Calculated properties

Task: estimate the GFN1-xTB (tight binding) result for 3R-MoS$_2$ (remark: doubtful: it relaxed to a cell whose proportions differ from the given one's by over 8%; without LO-TO splitting).
Answer: highest optical phonon frequency at Γ 403 cm^-1
In the lab, MoS2 (P63/mmc) shows a highest zone-centre phonon of 470 cm⁻¹ (300 K, infrared reflectivity).

Q: What does r²SCAN+SOC give for CsRb3Ca4As2Sb2 [I4mm] (remark: doubtful)?
A: The directionally averaged hole effective mass (harmonic mean) is 1.479 m0.

Q: What does OFR2 give for cubic W$_3$Mn intermetallic [#225] (remark: doubtful)?
A: The mean magnitude of the group velocity on the Fermi surface is 3.416 10⁵ m/s.

Q: What does N12 give for monoclinic Ag$_2$CdSnSTe$_3$ [#8]?
A: The mean atomic volume is 30.8 Å³/atom.

Q: What does PBEsol give for SnTiF6 [Fm-3m]?
A: The directionally averaged hole effective mass (harmonic mean) is 0.635 m0, the arithmetic mean of the Voigt and Reuss shear moduli is 16.82 GPa, the E$_{Hill}$ is 45.99 GPa, the elastic stiffness c11 is 134.3 GPa and the elastic stiffness c12 is 19.27 GPa.

Task: estimate the HSE06 result for orthorhombic Ba$_4$AsCl$_5$ [#71].
Answer: mean atomic volume 36.8 Å³/atom

Q: What does r²SCAN+SOC give for tetragonal NiPt$_2$Pd intermetallic [#123]?
A: The net magnetization is 0.47 μB/atom.

Task: estimate the r2SCAN result for hexagonal TaRhCo intermetallic [#194].
Answer: a 4.230 Å, c 5.286 Å, density ρ 13.90 g cm⁻³ and average nearest-neighbor distance 2.509 Å

Q: What does SG4 give for tetragonal Ni$_2$CuZn$_5$ intermetallic [#139]?
A: The D(E) averaged from about 0.2 eV below to about 0.2 eV above E$_F$ is 0.401 states/eV per atom.

Task: estimate the PET-OMAD-S (machine-learned potential) result for the sodium chloride NaCl (+2.4% equibiaxial strain in (110)).
Answer: E$_{strained}$ − E$_{unstrained}$ 3.762 meV atom⁻¹ and half-trace of the in-plane stress tensor (compression negative) 1.104 GPa

Q: What does EAM (force field) give for D019 WCo3 [P63/mmc] (+1.5% biaxial strain in the (10-10) plane)?
A: The minimum optical phonon frequency ω$_{min}$ at the Γ point (imaginary modes negative) is 82.05 cm^-1.

Task: estimate the PET-OMat-S (machine-learned potential) result for monoclinic Cu$_2$MgSiS$_3$Te [#8].
Answer: formation energy from the elements -0.57 eV/atom

Task: estimate the PBEsol result for hexagonal SrCaNCl [#186].
Answer: mean atomic volume 20.4 Å³/atom

Task: estimate the PBE0 result for tetragonal barium hafnium sulfide Ba$_2$HfS$_4$ [#139].
Answer: theoretical E$_g$ (direct) 2.464 eV

Task: estimate the r²SCAN+rVV10 result for hexagonal BN (6 GPa).
Answer: mean atomic volume 7.9 Å³/atom
When BN (P63/mmc) at ambient pressure is measured, the volume is 9.04 Å³/atom (diffraction).

Task: estimate the LAK result for TiPt4Al [Cmmm].
Answer: D(E) averaged from about 0.2 eV below to about 0.2 eV above E$_F$ 0.398 states/eV per atom